rhenium nitride Re3N (P-6m2), +1% equibiaxial strain in (11-20); PBEsol; lattice constant a: 2.823 Å; lattice constant c: 7.179 Å; density: 19.36 g/cm³; mean distance to the nearest neighbour: 2.293 Å; shortest distance from N to its first shell of neighbours: 2.156 Å; longest distance from N to its first shell of neighbours: 2.167 Å [measured: unstrained Re3N (P-6m2): a = 2.811, c = 7.154 Å]
vanadium hafnium tantalum carbide V3Hf2Ta3C8 (Pm); PBE; formation energy: -0.62 eV per atom
CaCu5-type ThNi5, +1.5% biaxial strain parallel to (0001), zero out-of-plane strain; LDA; density of states within about 0.2 eV of the Fermi level: 1.217 states/eV per atom; spin polarisation near the Fermi level: -12.27 %; largest spin moment on one atom: 0.161 μB
barium lead hafnium oxide BaPbHf2O6 (Cm); GW (G₀W₀@PBE); calculated band gap: 4.50 eV
cadmium zinc selenide Cd3ZnSe4 (Cm); GLLB-SC; calculated band gap: 1.57 eV
YGa3O6 (R3), -3% biaxial strain in the (0001) plane, other dimensions held; GFN1-xTB (tight binding); energy relative to the unstrained cell: 16.74 meV/atom; mean in-plane stress, positive in tension: -9.550 GPa
Hf2Rh (I4/mcm), -1% biaxial strain in the (100) plane; PET-OMAD-S (machine-learned potential); energy relative to the unstrained cell: 1.088 meV/atom; mean in-plane stress, positive in tension: -0.930 GPa
potassium copper bismuth bromide K2CuBiBr6 (Fm-3m), at a pressure of 4 GPa; RPBE; volume: 31.0 Å³ per atom
LaYFe2O6 (P4/mmm); PET-OMat-S (machine-learned potential); volume: 12.0 Å³ per atom
hcp elemental magnesium (P63/mmc), -1.6% equibiaxial strain in (11-20); PBEsol; lattice constant a: 3.145 Å; lattice constant c: 5.070 Å; density: 1.836 g/cm³; mean distance to the nearest neighbour: 3.123 Å; shortest distance from Mg to its first shell of neighbours: 3.123 Å; longest distance from Mg to its first shell of neighbours: 3.204 Å [measured: unstrained Mg (P63/mmc): density = 1730 kg/m³ (298 K); unstrained Mg (hcp, P63/mmc): a = 3.209, c = 5.209 Å (300 K)]
SiGe5N8 (Pm); PBEsol; mean electron effective mass: 0.29 electron masses
Ru-Fe compound RuFe6 (C2/m); PBE; net magnetic moment: 2.06 μB per atom
orthorhombic perovskite thulium nickelate; PBE+U; volume: 10.7 Å³ per atom [measured: TmNiO3 (P21/c): volume = 10.44 Å³/atom (diffraction)]
niobium tungsten sulfide NbWS4, two-dimensional structure, +1.6% in-plane biaxial strain; PBEsol; calculated band gap: 0.00 eV
SrLaGaO4 (I4mm), -1.5% biaxial strain in the (100) plane, other dimensions held; PBEsol; lowest optical phonon at the zone centre (negative if imaginary): 104.6 cm⁻¹; mean electronic relative permittivity: 4.473 [measured: unstrained SrLaGaO4 (tetragonal, I4/mmm): electronic permittivity = 4.54 (along a, infrared reflectance)]
B1 zirconium(III) nitride; PBEsol; volume: 11.8 Å³ per atom [measured: volume = 11.99 Å³/atom (diffraction)]
fcc platinum; PBE; volume: 15.6 Å³ per atom [measured: volume = 15.09 Å³/atom (diffraction)]
wolfram (Im-3m); r2SCAN; density of states within about 0.2 eV of the Fermi level: 0.396 states/eV per atom; mean Fermi velocity: 8.707 10⁵ m/s; shear modulus (Hill average): 159.4 GPa; Young's modulus (Hill average): 412.1 GPa; elastic constant C11: 571.8 GPa; elastic constant C12: 209.6 GPa [measured: shear modulus = 152 GPa (bcc), Young's modulus = 407 GPa (bcc, 298 K), C11 = 523 GPa (bcc, single crystal, 298 K), C12 = 198 GPa (bcc, single crystal, 298 K)]
cadmium mercury calcium sulfide CdHgCa2S4 (P3m1); revPBE; hole mass (harmonic mean over directions): 0.394 m_e
vanadium lead silicide V10Pb3Si3 (P-62m); WC; density of states within about 0.4 eV of the Fermi level: 0.880 states/eV per atom
Er-Ni-Bi compound ErNiBi (F-43m), same cell size and shape as ScNiBi; r2SCAN; mean Fermi velocity: 1.211 10⁵ m/s; largest spin moment on one atom: 2.878 μB
GeSi3O8 (Immm); RPBE+D3; volume: 8.4 Å³ per atom
rutile (titanium(IV) oxide); Buckingham (force field); energy relative to the C2/m structure: -154.3 meV/atom
hawleyite (cadmium monosulfide), -0.75% uniaxial deformation along [111]; revPBE+D3 (remark: without LO-TO splitting); highest zone-center phonon frequency: 252 cm⁻¹ [measured: CdS (F-43m): highest zone-centre phonon = 246 cm⁻¹ (film, 4.1 nm, 100 K, in situ resonant Raman)]